Simulation summary

* ZrCo3B2 (P6/mmm), +2% uniaxial strain along [11-20]: r²SCAN (remark: without LO-TO splitting) highest optical phonon frequency at Γ 661 1/cm
* orthorhombic IrWO5 (Amm2): MACE-MPA-0 (machine-learned potential) (remark: without LO-TO splitting) highest optical phonon frequency at Γ 805 1/cm
* rutile SnO2 (P42/mnm), -1.5% uniaxial strain along [100]: PBEsol (remark: without LO-TO splitting) highest optical phonon frequency at Γ 740 1/cm [experiment: unstrained SnO2 (rutile, P42/mnm): highest zone-centre phonon = 782 cm⁻¹ (single crystal, B2g, Raman active)]
* rock-salt ScN (Fm-3m): PBEsol (remark: without LO-TO splitting) highest optical phonon frequency at Γ 304 1/cm [experiment: ScN (Fm-3m): highest zone-centre phonon = 340.7 cm⁻¹ (film, spectroscopic ellipsometry)]
* monoclinic Cd2MnZnTe4 (Cm): PBEsol (remark: without LO-TO splitting) highest optical phonon frequency at Γ 197 1/cm
* orthorhombic Sr2LaTaO6 (Pmm2): SevenNet-0 (machine-learned potential) (remark: without LO-TO splitting) highest optical phonon frequency at Γ 775 1/cm
* tetragonal TaCoNiSi2 (I-4m2): SevenNet-0 (machine-learned potential) (remark: doubtful: it relaxed to a cell whose proportions differ from the given one's by over 8%; without LO-TO splitting) highest optical phonon frequency at Γ 510 1/cm
* BaPbTiO4 (I4mm): PBEsol (remark: without LO-TO splitting) highest optical phonon frequency at Γ 521 1/cm
* trigonal ordered Cd0.5Zn0.5Te (P3m1), +1.5% biaxial strain in (0001), no Poisson relaxation: PBE (remark: without LO-TO splitting) highest optical phonon frequency at Γ 161 1/cm
* 15R-SiC, +1% biaxial strain in (0001), no Poisson relaxation: r²SCAN (remark: without LO-TO splitting) highest optical phonon frequency at Γ 933 1/cm [experiment: unstrained SiC (15R, R3m): highest zone-centre phonon = 965 cm⁻¹ (Raman)]
* alpha-LiGaO2, uniaxial strain ε = -1% along [0001]: PET-OMat-S (machine-learned potential) (remark: without LO-TO splitting) highest optical phonon frequency at Γ 561 1/cm
* LiBF4 (Cmcm): PBEsol (remark: without LO-TO splitting) highest optical phonon frequency at Γ 1091 1/cm
* tetragonal ZnGeSe2 (P4mm): rVV10 (remark: without LO-TO splitting) highest optical phonon frequency at Γ 199 1/cm
* Cd4Hg2S3Se3 (P3m1): MACE-MPA-0 (machine-learned potential) (remark: without LO-TO splitting) highest optical phonon frequency at Γ 261 1/cm
* cubic Sn2Cu (Fm-3m): PBE (remark: without LO-TO splitting) highest optical phonon frequency at Γ 132 1/cm
* WC-type CrC (P-6m2), -1% equibiaxial strain in (0001): PBEsol (remark: without LO-TO splitting) highest optical phonon frequency at Γ 639 1/cm